First-principles data

formula & space group & system & theory & remark & result & measured \\
\hline
RuW$_{3}$ & #221 & on the lattice of W3Ni & LDA & - & density of states within about 0.2 eV of the Fermi level 0.896 states/eV per atom; mean Fermi velocity 6.469 10⁵ m/s & - \\
elpasolite YNaCs$_{2}$F$_{6}$ & #225 & - & PBEsol & - & density 4.485 g/cm³; mean distance to the nearest neighbour 2.385 Å; lattice constant a 8.996 Å; mean distance from the Y site to its 6 nearest neighbours 2.165 Å & a = 9.056 Å (cubic elpasolite) \\
hexagonal GaN & - & at 12 GPa & MACE-MPA-0 (machine-learned potential) & - & volume 11 Å³/atom & GaN (P63mc) at ambient pressure: volume 11.52 Å³/atom (diffraction) \\
rocksalt LiF & - & - & GW (G₀W₀@PBE) & - & theoretical smallest direct gap 13.53 eV & band gap 13.7 eV (single crystal, direct) \\
rocksalt SrSe & - & +1.5% uniaxial strain along [001], other dimensions held & PBE & doubtful & mean electron mass 0.37 m_e & - \\
V & #229 & at 6 GPa & r²SCAN & - & volume 13 Å³/atom & V (Im-3m) at ambient pressure: volume 13.83 Å³/atom (diffraction) \\
PtGe & #194 & - & PET-MAD-S 1.6 (machine-learned potential) & - & volume 17 Å³/atom & PtGe (Pnma): volume 16.14 Å³/atom (diffraction) \\
Ca$_{3}$AsCl$_{3}$ & #221 & on the lattice of Ca3PCl3 & PET-MAD-S 1.6 (machine-learned potential) & - & bulk modulus 45 GPa & - \\